{"formula": "potassium tellurate (K₂TeO₄)", "sg": "I4/mmm", "measured": "K2TeO4 (Pnma): volume = 18.52 Å³/atom (diffraction)", "xc": "r2SCAN meta-GGA", "volume [A^3/atom]": 14.8}
{"formula": "In4AlN5", "sg": "I-4m2", "xc": "HSE06 hybrid DFT", "volume [A^3/atom]": 14.3}
{"formula": "MgMo₂O₄", "sg": "Fd3̄m", "xc": "r2SCAN+SOC", "volume [A^3/atom]": 11.1}
{"formula": "Ca₂Al₃", "sg": "Fdd2", "xc": "r2SCAN meta-GGA", "volume [A^3/atom]": 24.5}
{"formula": "CdHg₂Zn₂Se₅", "sg": "I4̄m2", "xc": "HSE06 hybrid DFT", "volume [A^3/atom]": 26.7}
{"formula": "SiC₂N₄", "sg": "Pn3̄m", "case": "at a pressure of 3 GPa", "xc": "DFT (PBEsol)", "volume [A^3/atom]": 20.6}
{"formula": "MgHfPtZn", "sg": "F4̄3m", "case": "under biaxial strain of +0.75% in the (001) plane", "xc": "HSE06 hybrid DFT", "volume [A^3/atom]": 17.1}
{"formula": "TlAlPAs", "sg": "Cm", "xc": "PET-OMat-S (machine-learned potential)", "volume [A^3/atom]": 25.7}
{"formula": "titanium monoselenide (TiSe)", "sg": "P4/mmm", "measured": "TiSe (P63/mmc): volume = 17.06 Å³/atom (diffraction)", "xc": "r2SCAN meta-GGA", "volume [A^3/atom]": 16.4}
{"formula": "CdLuNO", "sg": "Pmma", "xc": "SevenNet-l3i5 (machine-learned potential)", "volume [A^3/atom]": 15.7}
{"formula": "Zr₂Se", "sg": "P6₃/mmc", "measured": "Zr2Se (Pnnm): volume = 19.98 Å³/atom (diffraction)", "xc": "r2SCAN meta-GGA", "volume [A^3/atom]": 21.9}
{"formula": "FeIn", "sg": "Cmmm", "xc": "SOGGA11", "volume [A^3/atom]": 19.3}
{"formula": "La₂Rh₄NiPdB₂", "sg": "I4/mmm", "case": "under uniaxial strain of +3% in the [001] direction", "xc": "r2SCAN meta-GGA", "volume [A^3/atom]": 15.5}
{"formula": "Ga2Al3Bi5", "sg": "I-4m2", "xc": "DFT (PBEsol)", "volume [A^3/atom]": 31.9}
{"formula": "Cs2NaInI4", "sg": "P2/m", "case": "+2% biaxial strain in the (001) plane", "xc": "r2SCAN meta-GGA", "volume [A^3/atom]": 48.7}
{"formula": "Be₂Si₂BiSb₃", "sg": "C2", "xc": "SCAN+rVV10", "volume [A^3/atom]": 24.9}